Computed values

ZnInAlS<sub>4</sub> (R3m), neutral In-on-Zn antisite defect, 28 atoms per supercell, pure elements as reference by r2SCAN meta-GGA (remark: doubtful: it includes the strain energy of another functional's geometry) => formation energy 1.12 eV
MgTa<sub>2</sub>O<sub>6</sub>(001) slab (P4<sub>2</sub>/mnm), 18.4 Å thin film by DFT-LDA => theoretical smallest direct gap 2.594 eV [experiment: MgTa2O6 (P42/mnm): optical gap = 4.28 eV (at an unstated temperature, from the absorption edge in transmission, on a single crystal)]
Ga<sub>2</sub>NP(11-20) slab (P3m1), 3.6 Å thin film by GGA-PBEsol (remark: doubtful: it includes the strain energy of another functional's geometry) => surface energy 0.42 J/m2
Ti<sub>2</sub>CN (P4/mmm) by GGA-PBE => lattice constant a 3.031 Å, lattice constant c 4.286 Å
HfZrCN(11-20) slab (R3m), 6.5 Å thin film by MACE-MPA-0 (machine-learned potential) => surface energy 2.79 J/m2
InGaZnO<sub>4</sub> (R3m), Al atom occupying a Zn lattice site, 1 in every 7 substituted by r2SCAN meta-GGA => substitution energy -2.96 eV
Ag (Fm-3m), (001) surface, 8.0 Å film by DFT-LDA => surface energy 1.30 J/m2 [experiment: Ag (Fm-3m): mean surface energy = 1.14 J/m² (crystal-vapour)]
Au3AgIn (P3m1), neutral In-on-Au antisite (next to 3 Ag, 6 Au and 2 In), 30-atom cell by r2SCAN+rVV10 (remark: doubtful) => density of states within about 0.4 eV of the Fermi level 0.350 states/eV per atom
ordered GaSb<sub>0.75</sub>P<sub>0.25</sub> (P-43m), Cd atom occupying a Ga lattice site, 1 in every 16 substituted by r2SCAN meta-GGA => lattice constant a 5.982 Å, mean distance from the doped site to its 4 nearest neighbours 2.707 Å, change in volume per atom 1.002 %
Pd<sub>4</sub>Au<sub>3</sub>Ag<sub>2</sub>In<sub>3</sub> (Imm2) by vdW-DF-cx => density of states within about 0.4 eV of the Fermi level 0.344 states/eV per atom
Zn3SSeTe (P3m1) by Stillinger-Weber (force field) => lowest optical phonon at the zone centre (negative if imaginary) 65.09 cm⁻¹
ordered Ta<sub>0.5</sub>Nb<sub>0.5</sub>N(11-20) slab (P-6m2), 7.3 Å thin film by DFT-LDA => density of states within about 0.2 eV of the Fermi level 0.511 states/eV per atom
Na2H6SeSO10 (P1), point defect Hg_Na (site 1 of 2), substitution level 1/4 by PBEsol+D3(BJ) => net spin moment of the cell 1 μB, largest spin moment on one atom 0.525 μB
CaBi<sub>2</sub>(001) slab (Cmcm), 4.5 Å thin film by r2SCAN meta-GGA => density of states within about 0.2 eV of the Fermi level 0.844 states/eV per atom
KCl (Immm), O atom occupying a Cl lattice site, -1% biaxial strain in the (110) plane, 1/16 doping by GGA-PBEsol => lattice constant a 4.371 Å, lattice constant b 4.399 Å, lattice constant c 6.181 Å, mean distance from the doped site to its 6 nearest neighbours 2.949 Å, change in volume per atom -1.149 %
Fe (Cmcm) by r2SCAN meta-GGA (remark: doubtful) => density of states within about 0.4 eV of the Fermi level 1.223 states/eV per atom